DFT results

| crystal | symmetry | system | functional | remark | result | experiment |
|---|---|---|---|---|---|---|
| InSiTe3 | P-31m | (0001) surface | band alignment in G0W0 (on r2SCAN's bands) | - | ionisation energy by G0W0 6.01 eV; electron affinity by G0W0 at the most stable face 4.94 eV | - |
| (001) triclinic Hg4I7Br surface | No. 2 | - | band alignment in G0W0 (on r2SCAN's bands) | - | ionisation energy by G0W0 7.37 eV; electron affinity by G0W0 at the most stable face 4.85 eV | - |
| (001) tetragonal Zr3GeO8 surface | No. 121 | - | band alignment in G0W0 (on r2SCAN's bands) | - | ionisation energy by G0W0 9.06 eV; electron affinity by G0W0 at the most stable face 2.90 eV | - |
| (0001) rhombohedral AlGeTe surface | No. 166 | - | band alignment in G0W0 (on r2SCAN's bands) | - | ionisation energy by G0W0 5.20 eV; electron affinity by G0W0 at the most stable face 3.88 eV | - |
| (10-10) GaN surface | - | atoms: as cut, against: CdTe | band alignment in G0W0 (on r2SCAN's bands) | - | ionisation energy by G0W0 6.86 eV; electron affinity by G0W0 3.35 eV; barrier for electrons from CdTe by G0W0 1.14 eV; barrier for holes from CdTe by G0W0 0.57 eV; limiting barrier from CdTe by G0W0 0.57 eV | electron affinity 4.06 eV ((10-10) face, scanning tunnelling spectroscopy in vacuum); GaN (P63mc): ionisation energy 7.5 eV (p-type; sum of electron affinity and band gap) |
| (110) cubic Ge6SiO8 surface | No. 216 | - | band alignment in G0W0 (on r2SCAN's bands) | the crystal distorts in a learned potential | ionisation energy by G0W0 7.56 eV; electron affinity by G0W0 3.36 eV; barrier for holes from rutile TiO2 by G0W0 -0.61 eV; limiting barrier from rutile TiO2 by G0W0 -0.61 eV; barrier for electrons from rutile TiO2 by G0W0 at the most stable face 1.43 eV | - |
| (100) pyrochlore Ti2Lu2O7 surface | - | - | band alignment in G0W0 (on r2SCAN's bands) | a learned potential puts a cut that couldn't be used 0.24 J/m² lower | ionisation energy by G0W0 7.91 eV; electron affinity by G0W0 at the most stable face 3.34 eV | - |
| (010) orthorhombic AlSiCN surface | No. 26 | - | band alignment in G0W0 (on r2SCAN's bands) | about 0.8 eV more on a face of like energy | ionisation energy by G0W0 5.09 eV; electron affinity by G0W0 at the most stable face 1.72 eV | - |